crystal  space group  system  functional  remark  calculated energy band gap [eV]  experimental value
tetragonal RbCu4S3  P4/mmm  +5.4% shear strain between [110] and [001]  TPSS  -  0.0  -
tetragonal SrTi2SnO6  P4/mmm  -  TPSS  -  1.6  -
delafossite CuRhO2  R-3m  -1.5% biaxial strain in the (0001) plane  GLLB-SC  -  1.7  unstrained CuRhO2 (3-layer polytype, R-3m): band gap = 1.9 eV (powder, absorption edge in diffuse reflectance)
rhombohedral Co7NiSi8  R3  -  PBEsol  -  0.0  -
tetragonal ordered PbS0.5Se0.5  P-4m2  -  HSEsol  -  0.7  PbS0.5Se0.5 (alloy, Fm-3m): band gap = 0.33 eV (300 K)
In2SbI  -  2D sheet  HSE06  -  1.8  -
tetragonal BiOI  P4/nmm  -  LDA  -  1.5  band gap = 1.77 eV
orthorhombic AgAuSe  Cmcm  on the lattice of AgAuS  MS2  doubtful: the gap is so narrow that the bands may be crossed or inverted  0.0  -
rutile SnO2  -  -  LDA  -  1.1  band gap = 3.8 eV (rutile, powder, UV-vis-NIR diffuse reflectance)
monoclinic ordered W0.2Mo0.8As0.6P0.4  Cm  -2% biaxial strain in the (010) plane  PBE  -  0.0  -
Hf4Si3Ge  Cmmm  -  LAK  -  0.0  -
hexagonal Mo3ReS8  P-6m2  at 1.5 GPa  PBE+D3(BJ)  -  0.0  -